Task: estimate the DFT-PBEsol result for AuCu3Sn4 (space group C2/m) (remark: without LO-TO splitting).
Answer: highest phonon wavenumber at q = 0 (without LO–TO splitting) 225 cm^-1

Q: What does AM05 give for the W-Re compound W6Re (space group P-1, #2)?
A: The density of states within about 0.4 eV of the Fermi energy is 0.624 states/eV per atom.

Q: What does DFT-r2SCAN give for the (010) surface of TiNiGe2 (titanium nickel germanide) (space group Pmn21, #31) (11.8 Å thick)?
A: The calculated bandgap is 0.00 eV.

Q: What does DFT (LDA) give for SnGeSi4 (space group Imm2, #44)?
A: The conduction-band effective mass is 0.28 m_e.

Q: What does r2SCAN+SOC give for Co substituting for Ir in IrAgSi2 (space group Pmn21) (12.5% Co)?
A: The density of states within about 0.4 eV of the Fermi energy is 0.341 states/eV per atom.

Task: estimate the WC result for the (111) surface of face-centered cubic Pd (6.7 Å thick) (remark: doubtful: it includes the strain energy of another functional's geometry).
Answer: surface energy per unit area 1.71 J/m2
In the lab, Pd (fcc, Fm-3m) shows a mean surface energy of 2.1 J/m².

Task: estimate the DFT-PBEsol result for Sb incorporated on the Si sublattice (SbSi) (5-fold site) in CaIn2Si2 (calcium indium silicide) (space group P2, #3) (1/12 substitution).
Answer: lattice constant a 4.443 angstrom, lattice constant b 7.161 angstrom, lattice parameter c 4.364 angstrom, average nearest-neighbor distance at the 5-coordinate dopant site 2.931 angstrom and relative change in volume per atom 2.344 %

Q: What does DFT-PBEsol give for the (001) surface of Zr2N2O (space group Pnma) (8.4 Å film)?
A: The surface energy per unit area is 2.06 J/m2.

Task: estimate the DFT-PBE result for the Cu-Pt-Al compound CuPtAl6 (space group P4/mmm, #123).
Answer: crystallographic density D_x 5.751 g/cm^3, average nearest-neighbor distance 2.754 angstrom, Cu–neighbour distance averaged over the 12 closest atoms 2.763 angstrom and Pt–neighbour distance averaged over the 12 closest atoms 2.796 angstrom

Task: estimate the PET-OMat-S (machine-learned potential) result for In2S2Te (space group C2, #5).
Answer: highest phonon frequency at q = 0 for the cell used in the calculation 289.3 cm^-1

Q: What does DFT (LDA) give for a sheet of SnO (space group Pmn21) (2 layers)?
A: The ionization energy is 5.39 eV.
When SnO (P4/nmm) is measured, the ionisation energy is 4.65 eV (film, p-type, measured in air, photoelectron spectroscopy in air).

Task: estimate the HSE06@PBE result for Pb4S2SeTe (space group P2/m, #10).
Answer: calculated largest spacing between adjacent energy levels near the Fermi level 0.633 eV and calculated highest occupied to lowest unoccupied eigenvalue gap 0.633 eV

Task: estimate the DFT-PBE result for the (11-20) surface of CdSiAs2 (space group R3m, #160) (6.2 Å thick).
Answer: density of states within about 0.2 eV of the Fermi energy 0.617 states/eV per atom

Q: What does MACE-MPA-0 (machine-learned potential) give for the (010) surface of IrPtGeSi (space group Pmc21, #26) (12.2 Å thick)?
A: The surface energy per unit area is 1.74 J/m2.

Q: What does DFT-PBEsol give for a sheet of Pb2Sn2SeS3 (remark: doubtful)?
A: The ionization energy is 4.05 eV.

Q: What does DFT-PBEsol give for GeO2 (space group P43212, #96)?
A: The average volume per atom is 14.7 Å³ per atom.
Experimentally, GeO2 (P42/mnm) has a volume of 9.26 Å³/atom (diffraction).

Q: What does DFT-PBE give for the Ru-Rh compound RuRh3 (space group Pm-3m, #221)?
A: The v_t (polycrystal) is 3.760 km/s and the Θ_D (elastic) is 513.8 K.
In the lab, Rh0.75Ru0.25 (alloy, Fm-3m) shows a Debye temperature of 396.9 K (calorimetric, from 1.4 to 4.2 K data, low-temperature specific heat).

Q: What does DFT-PBE give for Rb4MoSe4 (space group P-43m)?
A: The conduction-band effective mass is 0.93 m_e.

Q: What does DFT-r2SCAN give for the (110) surface of Mg3La (space group Fm-3m) (10.5 Å film)?
A: The WF is 3.60 eV.

Task: estimate the DFT-PBEsol result for a neutral S interstitial (S_i) in soluble anhydrite (CaSO4) (space group P6222, #180) (supercell size: 36 atoms, reference: pure elements).
Answer: formation energy E_f 2.70 eV

Task: estimate the DFT-PBE result for In2Ga2SbP3 (space group Cmm2, #35).
Answer: average volume per atom 25.8 Å³ per atom

Task: estimate the DFT-PBE result for the (001) surface of MnMoO4 (space group P2/c) (4.7 Å film) (remark: not the ground state).
Answer: net magnetization 0.67 μB per atom

Task: estimate the DFT-PBEsol result for Mg3ZnSnSiO8 (space group R3m, #160).
Answer: E_form -2.33 eV atom⁻¹

Task: estimate the DFT-PBE result for a neutral missing Se atom (VSe) in Bi2O2Se (space group I4/mmm, #139) (supercell of 25 atoms).
Answer: mean radial shift ⟨Δr⟩ of the defect's first neighbours (negative if inward) 0.012 angstrom and maximum host-atom displacement 0.049 angstrom